Task: estimate the r2SCAN+rVV10 result for Pb<sub>7</sub>TaS<sub>2</sub> in #164.
Answer: volume 27 Å³/atom

Task: estimate the DFT (r2SCAN) result for Cu2BeGeSe4 in I-42m.
Answer: volume 20 Å³/atom

Task: estimate the hybrid DFT (HSE06) result for Mg2AlF7 in Cm.
Answer: volume 12 Å³/atom

Task: estimate the r2SCAN+rVV10 result for KMgSb in P4/nmm.
Answer: volume 31 Å³/atom
Experimentally, it has a volume of 31.65 Å³/atom (diffraction).

Q: What does r2SCAN+D4 give for BiSb (bismuth antimonide) in #62 (spin polarisation off)?
A: The volume is 33 Å³/atom.

Task: estimate the r2SCANh result for Cs<sub>2</sub>GeIF<sub>5</sub> in #155.
Answer: volume 28 Å³/atom

Task: estimate the r2SCAN+rVV10 result for LiH<sub>6</sub>AsO<sub>6</sub> in #4.
Answer: volume 7 Å³/atom

Task: estimate the DFT (r2SCAN) result for Li3Si in P63/mmc.
Answer: volume 17 Å³/atom

Task: estimate the DFT (r2SCAN) result for FeHg<sub>3</sub>Se<sub>4</sub> in #160.
Answer: volume 28 Å³/atom

Task: estimate the DFT (PBE) result for TlSe-type GaInSe<sub>2</sub>.
Answer: volume 27 Å³/atom

Q: What does DFT (r2SCAN) give for CoMnB in #127?
A: The volume is 9 Å³/atom.

Task: estimate the DFT (r2SCAN) result for BeBaPH in #156.
Answer: volume 17 Å³/atom

Task: estimate the r2SCAN+D4 result for PCl<sub>4</sub> in #8.
Answer: volume 29 Å³/atom

Q: What does PBE+U give for NiFe2O4 in R3m?
A: The volume is 11 Å³/atom.

Task: estimate the r2SCAN+U result for Cr<sub>5</sub>Ba<sub>5</sub>O<sub>14</sub> in #164.
Answer: volume 14 Å³/atom

Q: What does DFT (r2SCAN) give for Mn3NiPd2As3 in Amm2?
A: The volume is 15 Å³/atom.